Simulation summary

* Co5Pd3Pb2Ge2 (space group Pmm2), at 4.5 GPa: GGA-PBE lattice parameter a 4.247 Å, b-axis lattice constant 5.337 Å, c lattice constant 7.592 Å, volumetric mass density 11.33 g/cm^3, mean nearest-neighbour (NN) spacing 2.448 Å
* BiSbSe3 (space group #12): LDA average electron effective mass 0.14 mₑ
* Zn3GeTe (space group #47): LDA E_form 0.19 eV per atom
* HfTiN2 (space group #187): GGA-PBEsol volume per atom 10.4 Å³ per atom
* Cs2S3 (space group #36): HSE06@PBE calculated E_g^dir 2.465 eV
* Ta2W3C2N3 (space group #156), +0.5% biaxial strain in the (0001) plane: GGA-PBE volume per atom 10.7 Å³ per atom
* Sr4ZrTi3O12 (space group Pmmm), at 6 GPa: GGA-PBEsol calculated E_g^dir 2.177 eV
* Ba2ZrTiO6 (space group #123), -1.5% uniaxial strain along [110]: PET-OMat-S+D3(BJ) (machine-learned potential) strain energy 2.486 meV per atom, uniaxial stress σ (positive in tension) -3.835 GPa
* ilmenite-type ZnSiO3 (space group R-3), +0.75% uniaxial strain along [1-100]: rigid-ion Morse (force field) volume per atom 9.1 Å³ per atom; vs expt.: unstrained ZnSiO3 (C2/c): volume 11.05 Å³/atom (diffraction)
* rutile NbO2 (space group #136), at 6 GPa: revPBE calculated VBM–CBM gap 0.00 eV; vs expt.: NbO2 (I41/a) at ambient pressure: band gap 0.88 eV
* IrWO5 (space group #38): GGA-PBEsol volume per atom 12.9 Å³ per atom
* WV2ReS8 (space group #187), +3% shear strain between [1-100] and [0001]: PBE+D3(BJ) net magnetic moment μ 0.11 μ_B/atom
* YSc6N7 (space group C2/m), +1% biaxial strain in the (010) plane: MACE-MPA-0+D3(BJ) (machine-learned potential) strain energy 3.283 meV per atom, mean biaxial stress (tension positive) 4.413 GPa
* In2AlN3 (space group #164): GGA-PBEsol wavenumber of the lowest-lying optical phonon at the Brillouin zone centre (negative if imaginary) 113.7 cm^-1
* Ge3SiO8 (space group #12), +1.5% uniaxial strain along [100]: HSE06@PBE calculated E_g^dir 4.115 eV
* pyrochlore Cd2Ta2O7, -3% biaxial strain in the (001) plane: HSE06@PBE calculated E_g^dir 4.081 eV